- triclinic Hf<sub>5</sub>Ta<sub>2</sub>C<sub>7</sub> (P-1, triclinic), neutral C vacancy defect (Vac<sub>C</sub>) (next to 3 Hf and 3 Ta), 28 atoms per supercell: rev-vdW-DF2 electronic density of states near the Fermi level (within about 0.4 eV) 0.219 states/eV per atom
- orthorhombic CuAlTiS<sub>4</sub> (Imma, orthorhombic), neutral S vacancy defect (Vac<sub>S</sub>) (next to 1 Al, 1 Cu and 2 Ti), 28 atoms per supercell: HSE06 electronic density of states near the Fermi level (within about 0.4 eV) 0.160 states/eV per atom
- trigonal Hf<sub>3</sub>Ti<sub>2</sub>Se<sub>9</sub>Te (P3m1, trigonal), substitutional Nb on the Hf site (Nb<sub>Hf</sub>) (site 1 of 3), substituted fraction x = 1/9: r²SCAN electronic density of states near the Fermi level (within about 0.4 eV) 0.282 states/eV per atom
- cubic TiMnCo<sub>4</sub> (F-43m, cubic), substitutional Cu on the Co site (Cu<sub>Co</sub>), substituted fraction x = 1/16: PBEsol electronic density of states near the Fermi level (within about 0.4 eV) 1.116 states/eV per atom, spin polarization near E<sub>F</sub> -39.77 %, cell spin magnetic moment 30.55 μ_B, largest local spin magnetic moment μ<sub>spin</sub> 3.393 μ_B
- triclinic Pd<sub>7</sub>Cu<sub>4</sub>In (P-1, triclinic), neutral Pd vacancy defect (Vac<sub>Pd</sub>) (site 3 of 4), 24 atoms per supercell: PBEsol (remark: doubtful: the average over energy may be far from the value at the Fermi level itself, and can even change the other way) electronic density of states near the Fermi level (within about 0.4 eV) 0.598 states/eV per atom
- Ti2VMo5 (I4/mmm), Nb substituting for V, 1 in 4: vdW-DF3-opt2 electronic density of states near the Fermi level (within about 0.4 eV) 1.024 states/eV per atom
- NbCuSn (Pnma): HSE06 electronic density of states near the Fermi level (within about 0.4 eV) 0.203 states/eV per atom
- Zr2NiZn3 (P63/mmc): AM05 electronic density of states near the Fermi level (within about 0.4 eV) 0.907 states/eV per atom
- erbium palladium sulfide ErPd3S4 (Pm-3n, No. 223): MGGAC electronic density of states near the Fermi level (within about 0.4 eV) 0.700 states/eV per atom, spin polarization near E<sub>F</sub> -69.61 %, largest local spin magnetic moment μ<sub>spin</sub> 2.665 μ_B
- monoclinic Y<sub>3</sub>Ag<sub>2</sub>Al<sub>7</sub> (C2/m, monoclinic), substitutional Pb on the Al site (Pb<sub>Al</sub>) (6-fold site), substituted fraction x = 1/21: HSE06 electronic density of states near the Fermi level (within about 0.4 eV) 0.269 states/eV per atom
- orthorhombic Hf<sub>2</sub>TiRh<sub>2</sub>NiAl<sub>3</sub> (Amm2, orthorhombic), neutral Rh vacancy defect (Vac<sub>Rh</sub>), 27 atoms per supercell: mBEEF electronic density of states near the Fermi level (within about 0.4 eV) 0.565 states/eV per atom
- orthorhombic UMoC<sub>2</sub> (Pnma, orthorhombic), substitutional W on the Mo site (W<sub>Mo</sub>), with 25% tungsten: mTASK electronic density of states near the Fermi level (within about 0.4 eV) 0.827 states/eV per atom
- Mg2La3Ag (C2/m), Y substituting for La (next to 4 Ag, 6 La and 4 Mg), 1 in 12: rev-vdW-DF2 electronic density of states near the Fermi level (within about 0.4 eV) 1.024 states/eV per atom
- monoclinic MgZnGa (C2/m, monoclinic), neutral Ar interstitial (Ar<sub>i</sub>), 24 atoms per supercell: HISS electronic density of states near the Fermi level (within about 0.4 eV) 0.253 states/eV per atom
- cubic Ba<sub>3</sub>InO (Pm-3m, cubic), substitutional N on the O site (N<sub>O</sub>), with 25% nitrogen: HSE06 electronic density of states near the Fermi level (within about 0.4 eV) 0.705 states/eV per atom
- LaRuAsO (P4/nmm), Zr substituting for La, 25% Zr: WC electronic density of states near the Fermi level (within about 0.4 eV) 0.264 states/eV per atom
- Cr2FeRhN (P4/mmm): r²SCAN electronic density of states near the Fermi level (within about 0.4 eV) 0.821 states/eV per atom, spin polarization near E<sub>F</sub> 15.80 %, largest local spin magnetic moment μ<sub>spin</sub> 2.982 μ_B
- rhombohedral Sc<sub>4</sub>RhNi<sub>2</sub>Zn (R-3m, rhombohedral): PBEsol electronic density of states near the Fermi level (within about 0.4 eV) 0.677 states/eV per atom
- Br2 Cl4 Rb2 Ru1 (I4/mmm, No. 139): rMS-RPBEl electronic density of states near the Fermi level (within about 0.4 eV) 0.367 states/eV per atom, spin polarization near E<sub>F</sub> -98.64 %, largest local spin magnetic moment μ<sub>spin</sub> 1.497 μ_B
- hexagonal Y<sub>4</sub>InSnC<sub>2</sub> (P-6m2, hexagonal): HSE06 electronic density of states near the Fermi level (within about 0.4 eV) 0.318 states/eV per atom
- hexagonal ZrFe<sub>6</sub>Ge<sub>6</sub> (P6/mmm, hexagonal): PBEsol (remark: not the ground state) electronic density of states near the Fermi level (within about 0.4 eV) 0.988 states/eV per atom, spin polarization near E<sub>F</sub> -39.19 %, largest local spin magnetic moment μ<sub>spin</sub> 1.363 μ_B; vs observed: ordered moment = 1.96 μB (for Fe, 2 K, powder neutron diffraction)
- trigonal Sc<sub>2</sub>HfRu<sub>3</sub> (P-3m1, trigonal), substitutional Ni on the Ru site (Ni<sub>Ru</sub>) (next to 1 Hf and 7 Sc), substituted fraction x = 1/18: r²SCAN electronic density of states near the Fermi level (within about 0.4 eV) 0.543 states/eV per atom
- trigonal Ti<sub>6</sub>GaSn<sub>2</sub> (P31m, trigonal): rev-vdW-DF2 electronic density of states near the Fermi level (within about 0.4 eV) 0.984 states/eV per atom
- hexagonal Ti<sub>2</sub>Co<sub>3</sub>Ge (P6<sub>3</sub>/mmc, hexagonal): HSE06 electronic density of states near the Fermi level (within about 0.4 eV) 0.605 states/eV per atom